B3 MgTe (biaxial ε∥ = +1%, (110) plane) was studied in PBEsol (remark: without LO-TO splitting), where its highest Γ-point phonon frequency equals 236 cm⁻¹. In experiments on unstrained MgTe (phase not stated), the zone-centre TO phonon is 235 cm⁻¹ (300 K, Raman spectroscopy).
Within r2SCAN, MnP-type PdGe [No. 62] (pressure: 7.5 GPa) is found to have a volume per atom of 15.4 Å³ per atom. Experiment gives PdGe (Pnma) at ambient pressure a volume of 15.75 Å³/atom (diffraction).
Within PBEsol, MnFe3Te4 [No. 111] is found to have a volume per atom of 22.7 Å³ per atom.
Ca2CoNi3 [C2/m] (+2.4% uniaxial strain along [010]) was studied in PBEsol, where its volume per atom equals 14.8 Å³ per atom.
Within MACE-MPA-0+D3(BJ) (machine-learned potential), W3S2Se2Te2 [No. 156] (biaxial ε∥ = -2%, (0001) plane) is found to have a strain energy of 10.15 meV per atom and a mean in-plane stress σ∥ (positive = tensile) of -3.995 GPa.
Within r2SCAN, La2Ir3GaSi4 [No. 115] is found to have a length of lattice vector a of 4.238 Å, a unit-cell edge length c of 10.02 Å, a theoretical density of 9.562 g/cm3, a mean NN distance of 2.599 Å, a minimum distance from La to its nearest neighbors of 3.209 Å and a largest La–ligand distance in the first coordination shell of 3.316 Å.
Cs4AuI2Cl [No. 2] was studied in PBEsol+D3, where its calculated Eg (direct) equals 3.347 eV.
Within PBEsol, BaCaY4O8 [No. 216] is found to have an effective mass of electrons of 0.45 m_0.
Within PET-OMat-S (machine-learned potential), PbZn5S6 [No. 156] is found to have a volume per atom of 22.2 Å³ per atom.
PdAuAg2Ga6 [No. 3] was studied in optB86b-vdW (remark: doubtful: it includes the strain energy of another functional's geometry), where its formation energy from the elements equals -0.11 eV/atom.
ZrMn4In [No. 216] (tetrahedral spin order) was studied in r2SCAN, where its magnetic moment equals 0.00 μ_B/atom.
Ag2Te2Se [No. 12] ((001) in-plane biaxial strain of -4.5%, no out-of-plane cell relaxation) was studied in LDA, where its D(E) averaged from about 0.2 eV below to about 0.2 eV above EF equals 0.461 states/eV per atom.